## La1 Te6 Y1 (space group Amm2, orthorhombic), +0.8% biaxial strain in the (001) plane
PBE+D3(BJ) results
strain energy: 1.701 meV/atom
mean in-plane stress (negative in compression): 1.125 GPa

## NiSi2 (space group Fm-3m)
revPBE results
mean atomic volume: 13.7 A^3/atom
experimental value: volume 13.17 Å³/atom (diffraction)

## Sr2RuNbO6 (space group P4/mmm)
DFT-PBE results
unit-cell edge length a: 4.033 Å
c-axis lattice parameter: 7.974 Å
theoretical density: 5.957 g/cm3
mean nearest-neighbour distance: 2.137 Å
d_min(Ru–first shell): 2.016 Å
longest center-to-vertex distance in the Ru coordination polyhedron: 2.031 Å

## CuMgHBr2 (space group P2/m)
DFT-PBEsol results
mean atomic volume: 19.4 A^3/atom